DFT results

We ran r2SCAN shifted to the HSE06 gap + SOC on Cs2CaAt2Cl2 in I4/mmm and found that its static refractive index n(0) is 1.85, its electronic contribution to the dielectric constant is 3.41, its RI at 589 nm is 1.90, its long-wavelength birefringence is 0.049, its Δn at 589 nm is 0.061 and its Abbe number (ν_d) is 20. We ran r2SCAN shifted to the HSE06 gap on rubidium dititanate in C2/m and found that its static refractive index n(0) is 1.83, its electronic contribution to the dielectric constant is 3.37, its RI at 589 nm is 1.87, its long-wavelength birefringence is 0.126, its Δn at 589 nm is 0.133 and its Abbe number (ν_d) is 33. We ran r2SCAN shifted to the HSE06 gap + SOC on Tl2PbHgCl4 in C2/m and found that its static refractive index n(0) is 2.34, its electronic contribution to the dielectric constant is 5.46, its RI at 589 nm is 2.53, its long-wavelength birefringence is 0.182, its Δn at 589 nm is 0.259 and its optical absorption edge at 1 μm⁻¹ (direct transitions only) is 2.78 eV. When silver hexathiohypodiphosphate in P212121 is calculated with r2SCAN shifted to the HSE06 gap, the static refractive index n(0) is 2.57, the electronic contribution to the dielectric constant is 6.59, the RI at 589 nm is 2.75, the long-wavelength birefringence is 0.125, the Δn at 589 nm is 0.154 and the optical absorption edge at 1 μm⁻¹ (direct transitions only) is 2.84 eV. We ran r2SCAN+rVV10 shifted to the HSE06 gap on Sn3Se2S2 in C2/m and found that its static refractive index n(0) is 3.83, its electronic contribution to the dielectric constant is 14.7, its RI at 589 nm is 3.49, its long-wavelength birefringence is 0.425, its Δn at 589 nm is 0.467 and its optical absorption edge at 1 μm⁻¹ (direct transitions only) is 0.71 eV. We ran r2SCAN+U shifted to the HSE06 gap on SrZnVF6 in P312 and found that its static refractive index n(0) is 1.47, its electronic contribution to the dielectric constant is 2.18, its RI at 589 nm is 1.48, its long-wavelength birefringence is 0.007, its Δn at 589 nm is 0.007 and its Abbe number (ν_d) is 71. We ran r2SCAN shifted to the HSE06 gap on KInP2S7 in C2 and found that its static refractive index n(0) is 2.19, its electronic contribution to the dielectric constant is 4.80, its RI at 589 nm is 2.29, its long-wavelength birefringence is 0.082, its Δn at 589 nm is 0.110 and its Abbe number (ν_d) is 15. When Pb(IO3)2 in Pbcn is calculated with r2SCAN+rVV10 shifted to the HSE06 gap, the static refractive index n(0) is 2.18, the electronic contribution to the dielectric constant is 4.74, the RI at 589 nm is 2.25, the long-wavelength birefringence is 0.042, the Δn at 589 nm is 0.051 and the Abbe number (ν_d) is 22. We ran r2SCAN+rVV10 shifted to the HSE06 gap on GeAsP in P1 and found that its static refractive index n(0) is 3.90, its electronic contribution to the dielectric constant is 15.2, its RI at 589 nm is 4.62, its long-wavelength birefringence is 0.249, its Δn at 589 nm is 0.637 and its optical absorption edge at 1 μm⁻¹ (direct transitions only) is 1.14 eV. When SrVN2 in P21/c is calculated with r2SCAN shifted to the HSE06 gap, the static refractive index n(0) is 3.10, the electronic contribution to the dielectric constant is 9.63, the RI at 589 nm is 2.85, the long-wavelength birefringence is 0.794, the Δn at 589 nm is 2.096 and the optical absorption edge at 1 μm⁻¹ (direct transitions only) is 1.48 eV. When Dy3TaO7 in C2221 is calculated with r2SCAN shifted to the HSE06 gap, the static refractive index n(0) is 1.99, the electronic contribution to the dielectric constant is 3.98, the RI at 589 nm is 2.03, the long-wavelength birefringence is 0.054, the Δn at 589 nm is 0.059 and the Abbe number (ν_d) is 41. We ran r2SCAN shifted to the HSE06 gap on CsAlTiO4 in Imm2 and found that its static refractive index n(0) is 1.69, its electronic contribution to the dielectric constant is 2.85, its RI at 589 nm is 1.71, its long-wavelength birefringence is 0.024, its Δn at 589 nm is 0.026 and its Abbe number (ν_d) is 42. Measurements on CsAlTiO4 (alloy, Imma) find a refractive index of 1.727 (at 589 nm, greatest principal value, immersion).